{"compound": "KTlCl2", "space_group": "R3m", "system": "(11-20) surface, 4.3 Å film", "method": "DFT-HSE06", "theoretical energy band gap [eV]": 4.73}
{"compound": "GeSi6C", "space_group": "R3m", "system": "(11-20) facet, d_slab = 9.2 Å", "method": "DFT-HSE06", "remark": "doubtful", "theoretical energy band gap [eV]": 0.28}
{"compound": "Mo3S2Se4", "space_group": "Cm", "system": "two-dimensional (2D) nanosheet, 1L", "method": "HSE06+D3(BJ)", "theoretical energy band gap [eV]": 1.99}
{"compound": "CuZnBi", "space_group": "Cmcm", "system": "sheet, 2 layers", "method": "HSE06+D3(BJ)", "theoretical energy band gap [eV]": 0.00}
{"compound": "Na2AlGaP2H2", "space_group": "Cm", "method": "DFT-HSE06", "theoretical energy band gap [eV]": 2.90}
{"compound": "BaSrTe2 (barium strontium telluride)", "space_group": "R3m", "system": "(11-20) facet, d_slab = 11.7 Å", "method": "r2SCAN+D4", "theoretical energy band gap [eV]": 2.16}
{"compound": "Ni2PtF8 (nickel platinum fluoride)", "space_group": "C2/m", "system": "(001) facet, d_slab = 8.3 Å", "method": "DFT-PBEsol", "remark": "not the ground state", "theoretical energy band gap [eV]": 0.50}
{"compound": "1T'-tantalum(IV) telluride", "space_group": "C2/m", "lab value": "band gap = 0 eV (metallic, no gap)", "method": "HSE12", "theoretical energy band gap [eV]": 0.00}